Simulation summary

[DFT (PBEsol)] BAl2P3 in #156: ρ_calc = 2.501 g/cc, average nearest-neighbor distance = 2.168 Å, lattice parameter a = 3.637 Å, c-axis lattice parameter = 9.142 Å, average distance from the P site to its first coordination shell = 2.235 Å
[DFT (PBE)] ZrHf2GeO8 in #25: ρ_calc = 8.037 g/cc, average nearest-neighbor distance = 2.014 Å, lattice parameter a = 3.533 Å, unit-cell parameter b = 3.548 Å, c-axis lattice parameter = 10.69 Å, ⟨d⟩ from the Ge site to its 4 NNs = 1.977 Å
[DFT (PBEsol)] In2Ga in #139: ρ_calc = 7.283 g/cc, average nearest-neighbor distance = 3.075 Å, lattice parameter a = 3.241 Å, c-axis lattice parameter = 12.99 Å, ⟨d⟩ from the In site to its 12 NNs = 3.211 Å
[r2SCAN meta-GGA] Ca8CdMgSe10 in #156: ρ_calc = 3.354 g/cc, average nearest-neighbor distance = 2.840 Å, lattice parameter a = 4.946 Å, c-axis lattice parameter = 29.14 Å, ⟨d⟩ from the Ca site to its 4 NNs = 2.871 Å
[DFT (PBEsol)] rock-salt GeS in Fm-3m: ρ_calc = 4.575 g/cc, average nearest-neighbor distance = 2.668 Å, lattice parameter a = 5.337 Å, ⟨d⟩ from the S site to its 6 NNs = 2.668 Å; vs expt.: GeS (amorphous): density 3.31 g/cm³ (freshly precipitated powder)
[DFT-LDA] In2PAs in P-4m2: ρ_calc = 5.335 g/cc, average nearest-neighbor distance = 2.556 Å, lattice parameter a = 4.196 Å, c-axis lattice parameter = 5.933 Å, ⟨d⟩ from the In site to its 4 NNs = 2.570 Å
[DFT (PBEsol)] SiC (silicon carbide) in #156: ρ_calc = 3.049 g/cc, average nearest-neighbor distance = 1.754 Å, lattice parameter a = 2.866 Å, c-axis lattice parameter = 12.28 Å, ⟨d⟩ from the C site to its 4 NNs = 1.758 Å; vs expt.: SiC (hexagonal, P63mc): density 3.2 g/cm³ (300 K)
[DFT (PBE)] GaAlPBi in #1: ρ_calc = 5.264 g/cc, average nearest-neighbor distance = 2.497 Å, lattice parameter a = 8.420 Å, unit-cell parameter b = 8.424 Å, c-axis lattice parameter = 8.437 Å
[DFT (PBE)] PtZrP2Cl2 in #10: ρ_calc = 5.509 g/cc, average nearest-neighbor distance = 2.401 Å, lattice parameter a = 6.004 Å, unit-cell parameter b = 3.908 Å, c-axis lattice parameter = 6.164 Å, conventional unit-cell parameter β = 119.1 °
[DFT (PBEsol)] vacancy-ordered double perovskite potassium hexachlorotitanate, -1.6% uniaxial strain along [110]: ρ_calc = 2.471 g/cc, average nearest-neighbor distance = 2.565 Å, distance from titanium to the closest atom in its first coordination shell = 2.329 Å, maximum first-shell Ti–neighbour separation r_max = 2.338 Å, avg. transverse strain εT = 0.443 %; vs expt.: unstrained K2TiCl6 (Fm-3m): density 2.4 g/cm³ (298 K)
[DFT (PBEsol)] AlScInN3 in #156: ρ_calc = 4.739 g/cc, average nearest-neighbor distance = 2.000 Å, lattice parameter a = 3.386 Å, c-axis lattice parameter = 16.15 Å, ⟨d⟩ from the Sc site to its 4 NNs = 2.066 Å
[DFT (PBE)] Ga2InSb3 in #44: ρ_calc = 5.344 g/cc, average nearest-neighbor distance = 2.718 Å, lattice parameter a = 4.493 Å, unit-cell parameter b = 13.48 Å, c-axis lattice parameter = 6.358 Å, ⟨d⟩ from the Sb site to its 4 NNs = 2.754 Å
[DFT (PBEsol)] Nb2BiCuO6 in #25: ρ_calc = 7.719 g/cc, average nearest-neighbor distance = 2.030 Å, lattice parameter a = 3.670 Å, unit-cell parameter b = 7.962 Å, c-axis lattice parameter = 4.081 Å, ⟨d⟩ from the Cu site to its 16 NNs = 2.892 Å
[DFT (PBE)] V2GdLaO8 in #119: ρ_calc = 4.929 g/cc, average nearest-neighbor distance = 1.840 Å, lattice parameter a = 7.404 Å, c-axis lattice parameter = 6.466 Å, ⟨d⟩ from the La site to its 8 NNs = 2.498 Å
[DFT (PBEsol)] NiPtFe2 in #160: ρ_calc = 12.27 g/cc, average nearest-neighbor distance = 2.509 Å, lattice parameter a = 2.618 Å, c-axis lattice parameter = 24.98 Å, ⟨d⟩ from the Fe site to its 12 NNs = 2.582 Å
[DFT (PBEsol)] SiO2 (silica) in #180: ρ_calc = 2.372 g/cc, average nearest-neighbor distance = 1.625 Å, lattice parameter a = 5.107 Å, c-axis lattice parameter = 5.588 Å, shortest Si–X distance (X any atom) = 1.625 Å; vs expt.: density 2.53 g/cm³ (β-quartz, high-temperature form), a = 5.02, c = 5.48 Å (β-quartz, single crystal, high-temperature phase, stable above 573 C)
[DFT (PBE)] Zr2Pb2SSe5 in #38: ρ_calc = 5.337 g/cc, average nearest-neighbor distance = 2.676 Å, lattice parameter a = 6.441 Å, unit-cell parameter b = 7.250 Å, c-axis lattice parameter = 13.64 Å, ⟨d⟩ from the Pb site to its 12 NNs = 3.740 Å
[DFT (PBE)] NiRuSi2 in #26: ρ_calc = 6.918 g/cc, average nearest-neighbor distance = 2.351 Å, lattice parameter a = 3.040 Å, unit-cell parameter b = 6.107 Å, c-axis lattice parameter = 5.583 Å, ⟨d⟩ from the Ru site to its 10 NNs = 2.607 Å
[DFT (PBE)] NaNO3 in R3m: ρ_calc = 2.187 g/cc, average nearest-neighbor distance = 1.520 Å, lattice parameter a = 5.133 Å, c-axis lattice parameter = 8.486 Å, ⟨d⟩ from the Na site to its 9 NNs = 2.674 Å; vs expt.: NaNO3 (R-3c): density 2.257 g/cm³ (trigonal)
[DFT (PBEsol)] GaBAsSb in P3m1: ρ_calc = 5.926 g/cc, average nearest-neighbor distance = 2.263 Å, lattice parameter a = 3.314 Å, c-axis lattice parameter = 8.169 Å, ⟨d⟩ from the B site to its 4 NNs = 2.101 Å
[DFT (PBE)] BAl5N6 in R3: ρ_calc = 3.256 g/cc, average nearest-neighbor distance = 1.770 Å, lattice parameter a = 5.269 Å, c-axis lattice parameter = 14.62 Å, ⟨d⟩ from the B site to its 4 NNs = 1.656 Å
[DFT (PBE)] ordered Mg0.5Hg0.5Se in #156: ρ_calc = 5.514 g/cc, average nearest-neighbor distance = 2.635 Å, lattice parameter a = 4.348 Å, c-axis lattice parameter = 7.040 Å, ⟨d⟩ from the Hg site to its 4 NNs = 2.698 Å
[DFT (PBEsol)] CdZnSiTe4 in Aem2: ρ_calc = 5.435 g/cc, average nearest-neighbor distance = 2.582 Å, lattice parameter a = 8.879 Å, unit-cell parameter b = 8.804 Å, c-axis lattice parameter = 11.20 Å
[DFT (PBEsol)] ordered Ga0.75Al0.25N in #25: ρ_calc = 5.446 g/cc, average nearest-neighbor distance = 1.918 Å, lattice parameter a = 3.160 Å, unit-cell parameter b = 6.319 Å, c-axis lattice parameter = 4.463 Å, ⟨d⟩ from the N site to its 4 NNs = 1.934 Å
[r2SCAN meta-GGA] zinc-blende mercury sulfide: ρ_calc = 7.379 g/cc, average nearest-neighbor distance = 2.571 Å, lattice parameter a = 5.938 Å, ⟨d⟩ from the S site to its 4 NNs = 2.571 Å; vs expt.: density 7.73 g/cm³ (β (black), powder), a = 5.852 Å (β)
[DFT (PBE)] NiHfSi in #216, -0.75% biaxial strain in the (001) plane: ρ_calc = 9.197 g/cc, average nearest-neighbor distance = 2.496 Å, distance from hafnium to the closest atom in its first coordination shell = 2.496 Å, maximum first-shell Hf–neighbour separation r_max = 2.496 Å, strain along the (001) plane normal = 0.554 %
[r2SCAN meta-GGA] MgGa2N2F2 in F-43m: ρ_calc = 4.536 g/cc, average nearest-neighbor distance = 1.987 Å, lattice parameter a = 8.763 Å, ⟨d⟩ from the Ga site to its 3 NNs = 1.962 Å
[DFT (PBEsol)] rhombohedral perovskite AlBiO3, started as R3c: ρ_calc = 8.573 g/cc, average nearest-neighbor distance = 1.974 Å, lattice parameter a = 5.363 Å, c-axis lattice parameter = 13.25 Å, shortest Bi–X distance (X any atom) = 2.342 Å; vs expt.: density 8.201 g/cm³ (perovskite, from unit-cell volume), a = 5.375, c = 13.391 Å (powder)
[DFT (PBEsol)] HfCo2 in Fd-3m: ρ_calc = 12.75 g/cc, average nearest-neighbor distance = 2.527 Å, lattice parameter a = 6.759 Å, ⟨d⟩ from the Hf site to its 16 NNs = 2.833 Å; vs expt.: a = 6.896 Å (C15, 298 K)
[DFT (PBEsol)] Mo2W2TiHf in #44: ρ_calc = 12.64 g/cc, average nearest-neighbor distance = 2.774 Å, lattice parameter a = 5.232 Å, unit-cell parameter b = 5.299 Å, c-axis lattice parameter = 7.447 Å, ⟨d⟩ from the Ti site to its 16 NNs = 3.121 Å
[rev-vdW-DF2] SnHgS2 in #99: ρ_calc = 6.441 g/cc, average nearest-neighbor distance = 2.639 Å, lattice parameter a = 5.117 Å, c-axis lattice parameter = 3.775 Å, ⟨d⟩ from the Hg site to its 4 NNs = 2.564 Å
[DFT (PBE)] Mn3Co6Zn2Sb in P-3m1: ρ_calc = 8.753 g/cc, average nearest-neighbor distance = 2.455 Å, lattice parameter a = 4.098 Å, c-axis lattice parameter = 10.06 Å, ⟨d⟩ from the Zn site to its 8 NNs = 2.501 Å